DFT results

- WNiO4 in P2/c: r²SCAN+DMFT at 600 K, paramagnetic largest single-axis instantaneous local moment from dynamical mean-field theory 1.90 μB, largest long-time local moment (z component, paramagnetic DMFT) 1.85 μB, PM-phase electronic gap within DMFT 3.61 eV [measured: optical gap = 3.0 eV (from a Tauc plot that assumes an indirect gap, at room temperature, by optical absorption, on a platelet of compacted powder)]
- Co2GeP in P21/c, (101) facet, treated as non-magnetic: r²SCAN surface energy per unit area 1.84 J/m2